r2SCAN predicts that monoclinic ordered Hf0.5Zr0.5Si0.5Ge0.5 in Pm (+1% biaxial strain in the (001) plane) has a lattice parameter a of 5.373 angstrom, a b of 3.821 angstrom, a unit-cell parameter c of 7.498 angstrom, a ρ of 8.552 g/cm3, an average nearest-neighbor distance ⟨d_NN⟩ of 2.631 angstrom and a distance from zirconium to the closest atom in its first coordination shell of 2.723 angstrom. PET-OMat-S (machine-learned potential) predicts that EuAgBi in P63/mmc (+3% biaxial strain in the (0001) plane) has an atomic volume of 30 Å^3/atom. In the lab, unstrained EuAgBi (P63/mmc) shows a volume of 27.94 Å³/atom (diffraction). GFN1-xTB (tight binding) gives h-boron nitride in P63/mmc (+0.8% uniaxial strain along [1-100]) an electron effective mass m* of 0.72 m_e. PET-OMat-S (machine-learned potential) predicts that Zn6P3As in R-3m has a polycrystalline shear modulus in the Voigt-Reuss-Hill approximation of 23.95 GPa, an isotropic Young's modulus in the Voigt–Reuss–Hill (VRH) scheme of 64.21 GPa, an elastic constant C11 of 103.4 GPa, an elastic constant C12 of 50.68 GPa, an elastic constant C13 of 48.76 GPa and an elastic constant C33 of 101.3 GPa.